Simulation summary

[GGA-PBEsol] trigonal SnGe (P-3m1): volume per atom = 28.7 Å³ per atom
[GGA-PBEsol] orthorhombic AgTaSe₃ (Cmcm): volume per atom = 20.5 Å³ per atom
[vdW-DF3-opt1] AlSiCN (P3m1), -3% biaxial strain in the (11-20) plane: volume per atom = 10.0 Å³ per atom
[vdW-DF3-opt1] Xe (P63/mmc): volume per atom = 54.9 Å³ per atom
[r²SCAN] cubic MgHfPtZn (F-43m), (001) in-plane biaxial strain of +0.75%: volume per atom = 16.9 Å³ per atom
[PET-MAD-S 1.6+D3(BJ) (machine-learned potential)] triclinic MgSb₂F₁₂ (magnesium hexafluoroantimonate) (P-1): volume per atom = 12.9 Å³ per atom
[r²SCAN] RbAlO2 (I-42d): volume per atom = 15.5 Å³ per atom [measured: RbAlO2 (Fd-3m): volume = 15.47 Å³/atom (diffraction)]
[PET-OMat-S (machine-learned potential)] orthorhombic K₂VBr₃F (Immm) (remark: not the ground state): volume per atom = 28.2 Å³ per atom